crystal & symmetry & case & theory & remark & result & measured \\
\hline
CaCO3 & Pnma & - & GGA-PBE & - & unit-cell edge length a 6.668 Å; unit-cell parameter b 8.522 Å; c 4.543 Å; D_calc 2.575 g/cm³; average nearest-neighbor distance ⟨d_NN⟩ 1.515 Å; smallest first-neighbour distance of carbon 1.292 Å & a = 5.742, b = 4.963, c = 7.968 Å (diffraction, on the paper's own axes), density 2.9 g/cm³ (aragonite) \\
α-tungsten trioxide & #129 & - & GGA-PBEsol & doubtful: it includes the strain energy of another functional's geometry & energy per atom referenced to the P4/ncc structure 0.790 meV atom⁻¹ & - \\
Ba2LaSbO6 & R-3 & +2.25% shear strain between [1-100] and [11-20] & HSE06@PBE & doubtful: the k-points may have missed a band edge, or a crossing of bands & theoretical E_gap 5.92 eV & - \\
InAl3PAs3 & Pm & - & PET-OMAD-S (machine-learned potential) & - & ΔE_f -0.38 eV/atom & - \\
triclinic ordered W0.75Mo0.25 & #2 & - & GGA-PBE & doubtful: it includes the strain energy of another functional's geometry & ΔE vs. P2/m order -1.151 meV atom⁻¹ & - \\
cadmium iodide (CdI2) & - & 2D slab & LDA & without LO-TO splitting & highest Γ-point phonon frequency 156 cm^-1 & - \\
hexagonal TlGaSeTe & #187 & - & PBEsol+D3(BJ) & - & volume per atom 28.3 Å3/atom & - \\
trigonal ordered GaSb0.5As0.5 & #156 & - & r²SCAN+rVV10 & - & volume per atom 25.5 Å3/atom & - \\
trigonal PbSi3C2Ge2 & #156 & - & PET-OMat-S (machine-learned potential) & - & VRH shear modulus G 51.35 GPa; VRH-averaged elastic modulus E 128.8 GPa; elastic constant C11 146.6 GPa; elastic constant C12 56.97 GPa; elastic constant C13 43.63 GPa; elastic constant C33 209.5 GPa & - \\
rock-salt titanium carbide & #225 & - & GGA-PBE & - & volume per atom 10.2 Å3/atom & volume 10.13 Å³/atom (diffraction) \\
trigonal tin lead silicide Sn3Pb3Si2 & #156 & - & PET-MAD-S 1.6 (machine-learned potential) & - & VRH shear modulus G 19.97 GPa; VRH-averaged elastic modulus E 51.91 GPa; elastic constant C11 69.87 GPa; elastic constant C12 30.20 GPa; elastic constant C13 26.52 GPa; elastic constant C33 82.44 GPa & - \\
NiSi & Pmmn & +2.4% biaxial strain in the (100) plane, other dimensions held & RPBE & - & theoretical E_gap 0.00 eV & unstrained NiSi (Pnma): band gap 0 eV (metallic, no gap) \\
GaAlSb2 & P-4m2 & - & AM05 & - & lowest zone-center optical phonon frequency (negative if imaginary) 58.74 cm^-1 & - \\
ScZn2 & I41/amd & - & PET-OMat-S (machine-learned potential) & - & ΔE_f -0.25 eV/atom & - \\
hexagonal rubidium silver selenide Rb5AgSe3 & #189 & - & r²SCAN+D3(BJ) & doubtful & direction-averaged hole mass m_h (harmonic mean) 2.678 m_e & - \\
cubic intermetallic TiNiAl2 & #225 & at 4.5 GPa & GGA-PBEsol & - & volume per atom 13.3 Å3/atom & - \\